Formula  Symmetry  System  Method  Remark  Result  experimental value
LaScCu2O4  C2/m  -  DFT (PBE)  -  me* 0.73 m_0  -
ScSi2NbTe8  Cm  -2.25% uniaxial strain along [010]  DFT (PBEsol)  -  a-axis length 15.92 Å; lattice parameter b 3.725 Å; unit cell dimension c 10.73 Å; calculated density 6.343 g/cm3; mean distance to the closest neighbouring atom 2.672 Å; distance from silicon to the closest atom in its first coordination shell 2.589 Å  -
NbFeCaPbO6  #216  -  HSE06 hybrid DFT  not the ground state  net spin moment 0.50 μB/atom  -
Zn3PSb  #25  (001)-plane biaxial strain: -2.4%  DFT (PBEsol)  -  avg. in-plane stress (+ = tension) -2.508 GPa  -
Hf2AgLaO6  #123  -  MACE-MPA-0 (machine-learned potential)  -  minimum optical phonon frequency ω_min at the Γ point (imaginary modes negative) -56.17 1/cm  -
AlInN2  #115  fixed GaAlN2 cell  DFT (PBEsol)  -  mean distance to the closest neighbouring atom 1.873 Å; mean bond length between the In site and its 4 nearest neighbours 2.037 Å  -
Pt3IrGe4  #6  -  PET-OMat-S (machine-learned potential)  -  enthalpy of formation -0.44 eV per atom  -
K4PCl  P-6m2  -  optB86b-vdW  doubtful  hole effective mass (harmonic mean over directions) 1.725 m_0  -
Ru2CoPtSi8  R-3m  -  SevenNet-0 (machine-learned potential)  -  enthalpy of formation -0.44 eV per atom  -
Al3GaB2P6  #8  (100)-plane biaxial strain: -4.5%  DFT (PBE)  doubtful  me* 0.34 m_0  -
Zn5CdS5Se  #156  -  HSE06@PBE  -  calculated bandgap energy 2.20 eV  -
cinnabar-type HgO  -  uniaxial [1-100] strain of +0.75%  PBEsol+D3(BJ)-ATM  -  E(ε) − E(0) 0.112 meV atom⁻¹; stress along the uniaxial loading direction (positive for tension) 0.299 GPa  -
Ba2LaNbO6  Amm2  at 7.5 GPa  r2SCAN meta-GGA  -  a-axis length 8.176 Å; lattice parameter b 6.297 Å; unit cell dimension c 6.326 Å; calculated density 6.143 g/cm3; mean distance to the closest neighbouring atom 2.119 Å; mean bond length between the La site and its 6 nearest neighbours 2.296 Å  -
VCl  #225  -  SCAN  not the ground state  net spin moment 1.84 μB/atom  -
Ni2Fe3  #69  +1% (001) biaxial strain, out-of-plane dimension fixed  DFT (PBEsol)  -  DOS near EF (about ±0.2 eV) 1.036 states/eV per atom; degree of spin polarisation around EF -21.85 %; largest local magnetic moment (spin contribution) 2.460 Bohr magnetons; E(ε) − E(0) 2.639 meV atom⁻¹; avg. in-plane stress (+ = tension) 4.196 GPa  unstrained Fe0.6Ni0.4 (alloy, Fm-3m): ordered moment 2.44 μB (polycrystal, for Fe, 298 K, disordered, neutron scattering)
Al2O3  #160  uniaxial [0001] strain of +2.4%  PBE+D4  -  me* 0.36 m_0  -
PdSi  #59  fixed NiSi cell  DFT (PBE)  -  DOS near EF (about ±0.2 eV) 0.219 states/eV per atom; mean Fermi velocity ⟨vF⟩ 6.862 10⁵ m/s  -
Bi2LaLi  #129  uniaxial [110] strain of -0.75%  r2SCAN meta-GGA  doubtful  DOS near EF (about ±0.2 eV) 0.176 states/eV per atom; E(ε) − E(0) 0.497 meV atom⁻¹  -
ZnPbCl6  -  sheet  DFT (PBEsol)  doubtful  hole effective mass (harmonic mean over directions) 2.748 m_0  -
Nb5As6  #193  -  SCAN  -  DOS near EF (about ±0.4 eV) 0.576 states/eV per atom  -
Ga2In3AsSb4  #160  (0001)-plane biaxial strain: -2.4%  MACE-MPA-0 (machine-learned potential)  -  atomic volume 31.4 Å³/atom  -
AlCuAg2  #156  -  SCAN  doubtful  mean Fermi velocity ⟨vF⟩ 9.684 10⁵ m/s  -
SnSb2Se2Te2  -  2D slab, uniaxial Δa/a0 = +1.6%, with a the shortest lattice vector  r2SCAN meta-GGA  doubtful  EA 4.37 eV  -
W2NbCN2  #8  (001)-plane biaxial strain: -0.75%  rev-vdW-DF2  -  DOS near EF (about ±0.2 eV) 0.309 states/eV per atom; E(ε) − E(0) 2.755 meV atom⁻¹; avg. in-plane stress (+ = tension) -5.680 GPa  -
Zn3YPAs2  #187  +2.25% (11-20) biaxial strain, out-of-plane dimension fixed  DFT-LDA  -  avg. in-plane stress (+ = tension) 2.951 GPa  -
InAuPdPt  #25  -  PET-OMat-S (machine-learned potential)  -  atomic volume 17.2 Å³/atom  -
K2ClBr  C2/m  +2.25% shear strain between [100] and [010]  DFT (PBEsol)  without LO-TO splitting  ω_max(Γ) 151 1/cm  -
SbVSe2Te2  P2/m  -  DFT-LDA  -  DOS near EF (about ±0.4 eV) 0.521 states/eV per atom; largest local magnetic moment (spin contribution) 0.834 Bohr magnetons  -
BSb  -  2D slab  RPBE  -  calculated bandgap energy 0.36 eV  -
Sc2InGaO6  Cm  +0.75% uniaxial strain along [010]  DFT (PBE)  -  a-axis length 11.47 Å; lattice parameter b 3.241 Å; unit cell dimension c 7.099 Å; calculated density 4.864 g/cm3; mean distance to the closest neighbouring atom 1.993 Å; distance from indium to the closest atom in its first coordination shell 2.045 Å  -
AlSc3O6  R3  -1.5% uniaxial strain along [0001]  PET-MAD-S 1.6 (machine-learned potential)  -  E(ε) − E(0) 1.701 meV atom⁻¹; stress along the uniaxial loading direction (positive for tension) -3.395 GPa  -
Co2FeGa  Fm-3m  -  DFT-LDA  -  net spin moment 1.21 μB/atom  saturation moment per atom 1.26 μB